{"compound": "antifluorite sodium selenide", "experimental value": "volume = 26.31 Å³/atom (diffraction)", "method": "DFT-PBEsol", "V/N [Å3/atom]": 26}
{"compound": "SrPdO2", "space_group": "P4/mmm", "method": "DFT-PBEsol", "V/N [Å3/atom]": 14}
{"compound": "HfPdSi4", "space_group": "Amm2", "system": "at a pressure of 4 GPa", "method": "DFT-PBE", "V/N [Å3/atom]": 15}
{"compound": "Hg2Mg4Se5Te", "space_group": "P3m1", "method": "DFT-r2SCAN", "V/N [Å3/atom]": 28}
{"compound": "ordered Ba0.5Sr0.5ZrO3", "space_group": "Amm2", "method": "SevenNet-l3i5 (machine-learned potential)", "V/N [Å3/atom]": 15}
{"compound": "AgZn2GaO4", "space_group": "P2/m", "method": "PBE+D3", "V/N [Å3/atom]": 11}
{"compound": "B2 CoTi", "space_group": "Pm-3m", "method": "RPBE", "V/N [Å3/atom]": 14}
{"compound": "indium", "space_group": "I-43d", "system": "biaxially strained by -3% in the (001) plane", "experimental value": "unstrained In (I4/mmm): volume = 26.14 Å³/atom (diffraction)", "method": "DFT-PBEsol", "V/N [Å3/atom]": 26}
{"compound": "wurtzite gallium arsenide", "space_group": "P6_3mc", "experimental value": "GaAs (F-43m): volume = 22.59 Å³/atom (diffraction)", "method": "AM05", "V/N [Å3/atom]": 23}
{"compound": "gold", "system": "-1.6% [001] uniaxial strain", "experimental value": "unstrained Au (Fm-3m): volume = 16.88 Å³/atom (293 K, diffraction)", "method": "DFT-PBEsol", "V/N [Å3/atom]": 17}
{"compound": "CaHfAl5Sb5", "space_group": "Cm", "system": "biaxially strained by -0.5% in the (010) plane", "method": "DFT-PBEsol", "V/N [Å3/atom]": 23}
{"compound": "ordered Mg0.5Zn0.5O", "space_group": "P-3m1", "system": "+2.4% [11-20] uniaxial strain", "method": "DFT-r2SCAN", "V/N [Å3/atom]": 10}
{"compound": "MnCoFe2", "space_group": "C2/m", "method": "MEAM (force field)", "V/N [Å3/atom]": 12}
{"compound": "Y2O3", "space_group": "Pbcn", "experimental value": "Y2O3 (Ia-3): volume = 14.87 Å³/atom (diffraction)", "method": "PET-OMat-S (machine-learned potential)", "V/N [Å3/atom]": 14}
{"compound": "fcc lead", "system": "at a pressure of 2 GPa", "experimental value": "Pb (Fm-3m) at ambient pressure: volume = 30.33 Å³/atom (diffraction)", "method": "PET-OMAD-S (machine-learned potential)", "V/N [Å3/atom]": 29}
{"compound": "rutile-type CaBr2", "space_group": "P42/mnm", "experimental value": "CaBr2 (Pnnm): volume = 32.74 Å³/atom (diffraction)", "method": "PET-OMAD-S (machine-learned potential)", "V/N [Å3/atom]": 33}